According to MACE-MPA-0 (machine-learned potential), rhombohedral Pb5Se7SnZn in R3m (pressurized to 3 GPa) has a cell volume per atom of 27 Å^3/atom.

According to HSE12, Ag2HgSnSe3Te in Cm has a computed E_g (direct) of 0.673 eV.

At the HSE06 level, monoclinic Sr3WO6 (tristrontium tungstate) in C2/m (under biaxial strain of -1% in the (010) plane) shows a d_max from W to its first coordination shell of 1.924 angstrom and a strain perpendicular to the (010) plane of 0.824 %.

At the r2SCAN+D3(BJ) level, trigonal PdSnTi6 in P3 shows an electronic density of states near the Fermi level (within about 0.4 eV) of 1.054 states/eV per atom and an energy relative to the Pm-3 ordering of -20.96 meV per atom.

According to MACE-MPA-0 (machine-learned potential), tetragonal Ge3Hg4Sr in P4/mmm has a frequency of the lowest Γ-point optical mode (negative values denote imaginary frequencies) of 14.33 cm⁻¹.

According to r2SCAN, rhombohedral MgPb3Se2Te2 in R3m (under biaxial strain of -2% in the (10-10) plane) has a cell volume per atom of 29 Å^3/atom.

According to r2SCAN, tetragonal ordered FeCo2Al0.5In0.5 in P4/nmm has a D_calc of 8.319 g cm⁻³, a mean NN distance of 2.496 angstrom, a unit cell dimension a of 4.077 angstrom, a lattice constant c of 11.75 angstrom and a mean In-site bond distance (CN = 8) of 2.564 angstrom.

According to r2SCAN, tetragonal MoNb3Ru2 in P4/mmm has a Hill shear modulus of 80.76 GPa, a Young's modulus (Voigt–Reuss–Hill average) of 217.9 GPa, an elastic stiffness coefficient c11 of 347.1 GPa, an elastic stiffness coefficient c12 of 203.2 GPa, an elastic stiffness coefficient c13 of 171.3 GPa and an elastic stiffness coefficient c33 of 382.9 GPa.

At the r2SCAN-L level, Cs2MgSnTe4 in I-42m shows a computed band-gap energy of 1.4 eV.

At the PBEsol level, Ru4Ni in I4/m shows a computed band-gap energy of 0.0 eV.

According to WC, rhombohedral C3CrNb3 in R3m has an electronic density of states near the Fermi level (within about 0.2 eV) of 0.307 states/eV per atom.

At the r2SCAN+D3(BJ) level, triclinic C7H7IO4 in P-1 shows a computed E_g (direct) of 2.609 eV.

According to LDA, tetragonal BaLaO6Ru2 in P4/mmm has an electronic density of states near the Fermi level (within about 0.2 eV) of 0.880 states/eV per atom and a highest spin moment of any atom of 0.004 μB.

At the QSGW level, hexagonal BGaN2 in P-6m2 (pressurized to 4 GPa) shows a computed band-gap energy of 3.3 eV.

At the r2SCAN level, cubic Na3SbO4 (sodium orthoantimonate) in P-43n shows a cell volume per atom of 15 Å^3/atom. Experimentally, Na3SbO4 (P2/c) has a volume of 12.21 Å³/atom (diffraction).

At the PBEsol level, RbPtO6I in P312 (remark: doubtful) shows an effective mass of electrons of 1.17 m₀.

According to PBEsol, RuCu5Pd3 in Imm2 has a computed band-gap energy of 0.0 eV.

According to r2SCAN, tetragonal Cd4MnPd5 in P4/mmm (spins antiparallel between neighbouring (110) planes) has an electronic density of states near the Fermi level (within about 0.4 eV) of 0.286 states/eV per atom and a highest spin moment of any atom of 4.007 μB.

At the r2SCAN level, L10-ordered GaMn ([110] axis strained uniaxially by +1%) (remark: not the ground state) shows an electronic density of states near the Fermi level (within about 0.4 eV) of 0.788 states/eV per atom and a highest spin moment of any atom of 2.782 μB.

At the HSEsol level, triclinic C10H22MnN4O16P4 in P-1 (pressurized to 2.5 GPa) (remark: doubtful) shows an effective mass of electrons of 6.25 m₀.

According to LDA (VWN), 3R-molybdenum diselenide ([0001] axis strained uniaxially by +1%) has a computed band-gap energy of 0.9 eV. Experiment gives MoSe2 (3-layer polytype, R3m) an optical gap of 1.4 eV (nanostructure, 2 layers, 4 K, photoluminescence).

At the SevenNet-l3i5 (machine-learned potential) level, orthorhombic Ca2GeSe4 in Cmmm shows a cell volume per atom of 28 Å^3/atom.

At the r2SCAN level, orthorhombic Al2Ru3Si in Cmmm shows an electronic density of states near the Fermi level (within about 0.2 eV) of 0.560 states/eV per atom.

According to r2SCAN, SnTe3 in P4/nmm (started as P4/nmm) (remark: doubtful: it includes the strain energy of another functional's geometry) has a ΔE_f of -0.1 eV/atom.

At the HSE06 level, monoclinic copper germanium sulfide (-3% biaxial (100) strain at constant perpendicular cell length) shows a mean NN distance of 2.210 angstrom, a shortest Ge–neighbor distance in the first coordination shell of 2.162 angstrom and a d_max from Ge to its first coordination shell of 2.287 angstrom.

According to r2SCAN, CdP2 in Pna21 (+1% biaxial strain in the (100) plane) has an effective mass of electrons of 0.52 m₀.

At the LAK level, AlBiTe in Pnma shows a threshold energy for strong absorption (10 per micrometer) of 1.994 eV, a reflectance R at λ = 589 nm of 37.79 %, a RI at 589 nm of 4.091, a k at 589 nm of 0.622, a RI at 193 nm of 1.108 and a k at 193 nm of 1.988.

At the r2SCAN level, Pb5Mg2Se2Te5 in R3m (+1.5% biaxial strain in the (0001) plane, other dimensions held) shows a strain energy of 4.307 meV per atom and a mean in-plane normal stress in the tension-positive convention of 1.474 GPa.

At the HSE06 level, monoclinic SiO2 (silica) in Cc (under biaxial strain of +1.5% in the (001) plane) shows a computed band-gap energy of 7.3 eV. In the lab, unstrained SiO2 (quartz, P3121) shows a band gap of 9.0 eV (approximate).

According to LDA+SOC, tetragonal BaCu2P2 in P4/nmm (under biaxial strain of +3% in the (001) plane) has a computed band-gap energy of 0.0 eV.

At the PBEsol level, tetragonal Ge2IrRhSr in I-4m2 shows a computed band-gap energy of 0.0 eV.

At the r2SCAN level, Nb3Ru5Cu4 in Pmmm shows a Debye temperature from elastic constants of 426.4 K.